First-principles data

Calculations on GeSc$_2$SeTe$_3$ (Imm2) with PBE (remark: doubtful: the gap is so narrow that the bands may be crossed or inverted) yield a theoretical band gap of 0.14 eV.

Calculations on CaCu5-type LaCo$_5$ with PBEsol yield an average DOS within approximately ±0.2 eV of the Fermi level of 1.589 states/eV per atom, a spin polarisation near the Fermi level of -79.93 % and a maximum site-projected spin moment of 1.450 μ_B. As measured, LaCo5 (P6/mmm) has an ordered moment of 1.76 μB (for Co, 293 K, time-of-flight neutron powder diffraction).

With PET-OMAD-S (machine-learned potential), we obtain for HfSnO4 (I41/a) (at 4 GPa) a V/N of 11.0 Å³ per atom.

Calculations on FeNiO$_2$ (C2/m) (-0.5% strain applied along the [010] axis) with RPBE yield a maximum site-projected spin moment of 3.448 μ_B, an elastic strain energy of -0.019 meV/atom and a tension-positive uniaxial stress of -0.520 GPa.

Calculations on GaScO$_3$ (R3m) with PBE yield a theoretical direct band gap of 1.930 eV.

With PBEsol, we obtain for HfZrCSe (R3m) (+2.4% biaxial strain parallel to (0001)) an out-of-plane strain normal to (0001) of -1.644 %.

Calculations on Ta$_2$W$_2$MoN$_5$ (P3m1) with PET-MAD-S 1.6 (machine-learned potential) yield an elastic stiffness constant C$_{44}$ of 78.68 GPa.

With PBE+D3, we obtain for Cd$_2$SSe (P4/mmm) (under 2 GPa pressure) (remark: doubtful) an average DOS within approximately ±0.2 eV of the Fermi level of 0.097 states/eV per atom.

Calculations on EuCO$_3$ (R3m) (lattice parameters set to BaCO$_3$ values) with HSE06 yield a theoretical band gap of 2.88 eV.

Calculations on Mo6FeSe8 (R-3) with optB88-vdW (remark: doubtful: it includes the strain energy of another functional's geometry) yield a formation enthalpy of -0.39 eV/atom.

With PBE, we obtain for B4Sb2AsP (P-42m) a v$_t$ (polycrystal) of 4.443 km s⁻¹ and a Debye temperature from elastic constants of 583.8 K.

With PBEsol, we obtain for InAlAs$_2$ (F$\bar{4}$3m) a ρ of 4.757 g/cc, a nearest-neighbor distance averaged over all atoms of 2.511 Å, a cell parameter a of 11.77 Å and an average distance from the As site to its 4 nearest neighbors of 2.549 Å.

Calculations on Mg$_5$CdO$_6$ (P2/m) (lattice parameters set to Mg$_5$ZnO$_6$ values) with RPBE yield an electron effective mass m* of 0.34 mₑ.

Calculations on B6AlSb7 (Cm) with PBE (remark: doubtful: the gap is so narrow that the bands may be inverted) yield an orientationally averaged effective hole mass (harmonic average) of 0.217 mₑ.

Calculations on WMoO$_6$ (P4/nmm) with r2SCAN yield a formation enthalpy of -2.19 eV/atom.

With GFN1-xTB (tight binding), we obtain for PtS2 (P-3m1) a V/N of 16.1 Å³ per atom. As measured, PtS2 (P-3m1) has a volume of 18.26 Å³/atom (diffraction).